crystal, symmetry, case, experiment, theory, remark, result
As₂C₂F₁₂N₂Te₄, "P2₁/c, No. 14", external pressure of 8 GPa, -, rVV10, -, m_e* 0.58 m₀
AuCu3-type Al₃Pu, -, "(001) plane strained biaxially by +4.5%, remaining dimensions unchanged", -, HSE06 hybrid DFT, doubtful: the result may have an error that comes from the set-up or the analysis, maximum site-projected spin moment 4.791 μ_B
C₂HfN₅Nb₆, "Imm2, No. 44", external pressure of 16 GPa, -, r2SCAN meta-GGA, -, volume 10.5 A^3/atom
Cd₂Se₃Sn₂Te, "Amm2, No. 38", -, -, HSE06 hybrid DFT, doubtful: it includes the strain energy of another functional's geometry, enthalpy of formation -0.33 eV/atom
C₂GaGeMo₄, "P6̄m2, No. 187", "ε_[0001] = -4.5%, uniaxial", -, DFT (PBEsol), -, volume 12.9 A^3/atom
Al₅Co₂Cu₂Pt, "C2/m, No. 12", -, -, r2SCAN meta-GGA, -, enthalpy of formation -0.47 eV/atom
CoLa₅Sn, "P4/mmm, No. 123", -3.6% (001) biaxial strain, -, r2SCAN-L, -, R at 589 nm 59.10 %; refractive index n (λ = 589 nm) 2.677; imaginary refractive index (589 nm) 3.558; refractive index n (λ = 193 nm) 0.701; imaginary refractive index (193 nm) 2.084
V5Pt3, P-4m2, -, -, PET-MAD-S 1.6 (machine-learned potential), -, enthalpy of formation -0.49 eV/atom
Ba2Ge2AsP3, C2, -0.8% uniaxial strain along [001], -, vdW-DF-C09, -, volume 25.9 A^3/atom
CaLi₄P₂, "R3̄m, No. 166", -, -, HSE06 hybrid DFT, -, computed E_g (direct) 2.815 eV; median photon energy hν for optical transitions 4.962 eV
NbRu₂Ta₃, "P1, No. 1", -, -, HSE06 hybrid DFT, doubtful: it includes the strain energy of another functional's geometry, relative energy E_rel (reference: Amm2 ordering) 2.627 meV/atom
La₂PdPt, "Pmc2₁, No. 26", -, -, OFR2, -, density of states within about 0.2 eV of the Fermi energy 0.665 states/eV per atom
CdMgTe₂, "Amm2, No. 38", -, -, HSE06 hybrid DFT, -, first-shell Te bond distance (max.) 2.923 Å
SnTiBr6, Fm-3m, -, -, SevenNet-0 (machine-learned potential), -, volume 42.9 A^3/atom
ZnInAsSe, R3m, -, -, SevenNet-0 (machine-learned potential), -, incompressibility 46 GPa
C3Si7, Cm, -, -, DFT (PBEsol), -, volume 13.5 A^3/atom
RbCdInI4Br2, C2, -, -, HSE06 hybrid DFT, -, volume 43.3 A^3/atom
Cs₂F₅NbORb, "I4mm, No. 107", "(100) plane strained biaxially by +2%, remaining dimensions unchanged", -, r2SCAN meta-GGA, -, density of states within about 0.2 eV of the Fermi energy 0.555 states/eV per atom; total energy per atom referenced to zero strain 2.871 meV/atom; mean in-plane normal stress in the tension-positive convention 1.392 GPa
Cs₅F₄H, "C2/m, No. 12", -, -, PET-MAD-S 1.6 (machine-learned potential), -, "shear modulus (VRH average) 11.00 GPa; Hill-averaged Young's modulus 28.00 GPa; ν (Hill average) 0.273; longitudinal acoustic velocity (polycrystalline average) 2.825 km s⁻¹; speed of sound (shear waves, polycrystal) 1.578 km s⁻¹; θ_D from elastic constants 172.5 K"
CdBeZn2S4, I-42m, -, -, PET-OMat-S (machine-learned potential), -, shear modulus (VRH average) 33.75 GPa; Hill-averaged Young's modulus 87.16 GPa; single-crystal elastic constant C11 102.5 GPa; single-crystal elastic constant C12 56.53 GPa; single-crystal elastic constant C13 54.45 GPa; single-crystal elastic constant C33 91.48 GPa
urea (CH₄N₂O), "P4̄2₁m, No. 113", external pressure of 6 GPa, "CH4N2O (P-421m) at ambient pressure: volume 9.07 Å³/atom (12 K, diffraction)", r2SCAN+rVV10, -, volume 7.2 A^3/atom
Cd₂Se₂TeZn, "P3m1, No. 156", -, -, MACE-MPA-0 (machine-learned potential), -, volume 30.0 A^3/atom
Ba₃BiO, "Pm3̄m, No. 221", +1% (111) biaxial strain, -, WC, -, density of states within about 0.2 eV of the Fermi energy 0.481 states/eV per atom; total energy per atom referenced to zero strain 1.576 meV/atom; mean in-plane normal stress in the tension-positive convention 0.768 GPa
C₁₂H₁₄Cl₂P₂O₈, "P1̄, No. 2", -, -, HSE06+D3(BJ), doubtful, harmonic average of the effective mass of holes over crystal directions 3.599 m₀